Calculated properties

Co7Mo [P-6m2] was studied in PET-OMat-S (machine-learned potential), where its bulk modulus equals 178 GPa.
Within DFT (PBEsol), B3Fe2Ru [R32] is found to have a bulk modulus of 315 GPa.
ordered HfGa0.5Al1.5 [R-3m] was studied in DFT (r2SCAN), where its bulk modulus equals 128 GPa.
Within hybrid DFT (HSE06), Al2C2Cr3Zr [P3m1] is found to have a bulk modulus of 189 GPa.
Within hybrid DFT (HSE06), ordered Na0.5Li0.5NbS2 [P-3m1] is found to have a bulk modulus of 87 GPa.
BrCl2I [P-1] was studied in rVV10, where its bulk modulus equals 14 GPa.
Within PET-OMat-S (machine-learned potential), ordered MgS0.25Te0.75 [P3m1] is found to have a bulk modulus of 37 GPa.
Within MACE-MPA-0 (machine-learned potential), Al3CoCu3Pt [P4mm] is found to have a bulk modulus of 156 GPa.
Within PET-OMat-S (machine-learned potential), AlMn3V2 [P4/mmm] is found to have a bulk modulus of 145 GPa.
hexagonal iron germanide [P6/mmm] was studied in hybrid DFT (HSE06), where its bulk modulus equals 89 GPa. Experimentally, it has a bulk modulus of 135 GPa (hexagonal kagome parent cell, single crystal, high-pressure single-crystal XRD).
CGe4Si7 [P3m1] was studied in PET-MAD-S 1.6 (machine-learned potential), where its bulk modulus equals 90 GPa.
Within DFT (r2SCAN), Ag2AuIn [P4/mmm] (on the lattice of Ni2AuIn) is found to have a bulk modulus of 344 GPa.